First-principles data

[DFT (PBEsol)] elemental silicon in C2/m, under uniaxial strain of +2.4% in the [100] direction: a-axis lattice constant = 14.13 Å, b lattice parameter = 3.833 Å, c-axis lattice parameter = 6.284 Å, mass density = 2.209 g cm⁻³, ⟨dNN⟩ = 2.341 Å, distance from silicon to the closest atom in its first coordination shell = 2.312 Å; vs experiment: unstrained Si (phase not stated): density 2.33 g/cm³ (77 K)
[PET-OMAD-S (machine-learned potential)] Zn2AsBr in R3m, uniaxially strained by +2.25% along [11-20], zero transverse strain (remark: without LO-TO splitting): maximum zone-center phonon frequency (no LO-TO splitting) = 261 cm^-1
[PET-OMat-S (machine-learned potential)] Hf3Nb3Al6C10 in P3m1, at 10 GPa: mean atomic volume = 11 Å3/atom
[DFT (PBEsol)] cubic perovskite lead titanium oxide: wavenumber of the lowest-lying optical phonon at the Brillouin zone centre (negative if imaginary) = -149.7 cm^-1, direction-averaged optical dielectric constant = 8.644, zero-frequency electronic refractive index (directional average) = 2.940, double refraction (ne − no) = 0.000; vs experiment: PbTiO3 (P4mm): electronic permittivity 7 (300 K), refractive index 2.668 (ceramic, at 633 nm, 300 K, ellipsometry)
[DFT (LDA)] SnBaO2 in P4mm, (001) biaxial strain, ε = -2.25% (remark: doubtful: it relaxed to a cell whose proportions differ from the given one's by over 8%): mean atomic volume = 17 Å3/atom
[revPBE] CsTiICl2 in P4/mmm, -2.25% uniaxial strain along [100], other dimensions held: average DOS within approximately ±0.2 eV of the Fermi level = 0.785 states/eV per atom, DOS spin polarization near EF = 100 %, maximum local spin moment = 1.812 μB, E_strain = 1.783 meV atom⁻¹, uniaxial normal stress (compression negative) = -0.964 GPa
[DFT (PBEsol)] Sc5GaN6 in P-6m2, uniaxially strained by +3% along [0001], zero transverse strain: me* = 0.54 m_e
[DFT (r2SCAN)] magnesia, under uniaxial strain of +1% in the [111] direction: me* = 0.35 m_e